BaAu2Bi2 in P21/m, monoclinic by GGA-PBEsol -> mean distance from the Bi site to its first shell of neighbours 2.898 Å
Ca2LaAl9 in R-3m, rhombohedral by r²SCAN -> density of states within about 0.4 eV of the Fermi level 0.430 states/eV per atom
Ag4Al in Immm, orthorhombic by r²SCAN -> longest distance from Al to its first shell of neighbours 2.912 Å
LaMn2Ge2 in Fmmm by r²SCAN -> lattice constant a 5.999 Å, lattice constant b 6.004 Å, lattice constant c 11.17 Å, density 6.505 g/cm³, mean distance to the nearest neighbour 2.725 Å, mean distance from Mn to its 4 nearest neighbours 2.588 Å
chalcopyrite copper gallium selenide by GGA-PBEsol -> lowest optical phonon at the zone centre (negative if imaginary) 63.23 cm⁻¹, mean lattice thermal conductivity at 300 K 9.693 W/(m K), lattice thermal conductivity across the c axis at 300 K 9.481 W/(m K), mean lattice thermal conductivity at 300 K with a single isotope of each element 9.806 W/(m K)
BAl3P3As in Pmm2, orthorhombic by GGA-PBEsol -> bulk modulus 94 GPa
In2Ga3BP6 in Pmm2, orthorhombic by optB88-vdW -> hole mass (harmonic mean over directions) 0.185 m_e
SnSi5 in P3m1, trigonal, +3% biaxial strain in the (0001) plane, other dimensions held by GGA-PBEsol -> energy relative to the unstrained cell 22.58 meV/atom, mean in-plane stress, positive in tension 5.193 GPa
CsAg2Br3 in Immm by WC -> energy of formation -1.01 eV/atom
hexagonal hafnium diboride, +2.25% biaxial strain in the (10-10) plane, other dimensions held by HSE -> calculated band gap 0.00 eV; vs lab value: unstrained HfB2 (P6/mmm): band gap 0 eV (a metal, no gap)
barium tungstate (BaWO4) in I41/amd, tetragonal by r²SCAN (remark: without LO-TO splitting) -> top optical phonon 957 cm-1; vs lab value: BaWO4 (scheelite, I41/a): highest zone-centre phonon 926 cm⁻¹ (single crystal, 300 K, Raman scattering)
strontium orthosilicate (Sr2SiO4) in Fddd, orthorhombic by AK13 (remark: doubtful) -> hole mass (harmonic mean over directions) 2.723 m_e
K2SrCdBiSb in I212121, orthorhombic by SevenNet-l3i5 (machine-learned potential) -> energy of formation -0.59 eV/atom
NaCaSeCl in R3m, rhombohedral by GGA-PBEsol -> calculated smallest direct gap 2.682 eV
CsLuTe2 in R-3m, rhombohedral by GGA-PBEsol -> bulk modulus 31 GPa
KTlCu4Nb2S8 in Pm, monoclinic, -2% biaxial strain in the (100) plane by GGA-PBEsol -> mean electronic relative permittivity 6.900, long-wavelength refractive index (mean over directions) 2.627
dizirconium carbide (Zr2C) in R-3m, rhombohedral by r²SCAN -> volume 17.3 Å³/atom
cesium hexachloroantimonate(V) (CsSbCl6) in R-3, rhombohedral by PET-OMat-S (machine-learned potential) -> volume 34.7 Å³/atom
CsLaIn2I6 in R3, rhombohedral by r²SCAN+D3(BJ) -> calculated smallest direct gap 2.435 eV
TiNiCuAl in F-43m, cubic, at 8 GPa by optB88-vdW -> lowest optical phonon at the zone centre (negative if imaginary) 146.2 cm⁻¹
Hf3Se in Cmcm, orthorhombic, on the lattice of Ti3Se by LDA -> density of states within about 0.2 eV of the Fermi level 0.424 states/eV per atom
Cu3Ge in Pm-3m by rev-vdW-DF2 -> density of states within about 0.2 eV of the Fermi level 0.331 states/eV per atom, mean Fermi velocity 9.562 10⁵ m/s
ZrZnGa2 in P4/mmm, tetragonal, at 1.5 GPa by r²SCAN (remark: without LO-TO splitting) -> top optical phonon 248 cm-1
AgCu5 in R32, rhombohedral, on the lattice of RhCu5 by r²SCAN+SOC -> density of states within about 0.2 eV of the Fermi level 0.307 states/eV per atom